DFT results

rhombohedral Al4C3 (R-3m)
functional: MACE-MPA-0+D3(BJ) (machine-learned potential)
cell volume per atom: 11 Å3/atom
experiment: volume 11.42 Å³/atom (diffraction)

zinc silicon nitride (P3m1)
functional: LDA
directional harmonic mean hole mass ⟨1/mh*⟩⁻¹: 0.743 mₑ

HfNbC2 (P4/mmm)
functional: PBE
remark: without LO-TO splitting
highest Γ-point phonon frequency: 609 cm^-1

ordered Hf0.5Zr0.5Se2 (R-3m), at 6 GPa
functional: LDA
D(E) averaged from about 0.2 eV below to about 0.2 eV above EF: 0.365 states/eV per atom

MgHgSe2 (R3m)
functional: PBEsol
cell volume per atom: 28 Å3/atom

SnGe2 (P-6m2), +2% equibiaxial strain in (0001), other strain components zero
functional: PBE
average nearest-neighbour interatomic distance: 2.597 Å
shortest bond length from Ge to its first coordination sphere: 2.520 Å
distance from germanium to the furthest atom in its first coordination sphere: 2.721 Å

magnesium metagermanate (Cm), under uniaxial strain of +1% in the [100] direction, other dimensions fixed
functional: PBEsol
remark: doubtful: the gap is so narrow that the bands may be inverted
electron band mass: 0.23 mₑ

Ti2CrN3 (P-3m1), applied [1-100]–[0001] shear of +6.75%
functional: PBEsol
magnetization M: 0.3 μB per atom

RuCo6Ni (Pm)
functional: PBEsol
magnetization M: 1.3 μB per atom

CuAl3 (C2/m)
functional: PBEsol
D(E) averaged from about 0.2 eV below to about 0.2 eV above EF: 0.349 states/eV per atom
average electron speed at the Fermi level: 11.05 10⁵ m/s
modulus of rigidity (Hill average): 40.05 GPa
E_VRH: 105.9 GPa
ν_VRH: 0.323
aggregate compressional wave velocity VP: 6.138 km s⁻¹

SrCaVO4 (I4mm)
functional: LDA
remark: doubtful: it includes the strain energy of another functional's geometry
formation energy: -3.3 eV/atom

TiBiSc2O6 (R32), at 6 GPa
functional: PBE
relative change in volume ΔV/V0: -4.574 %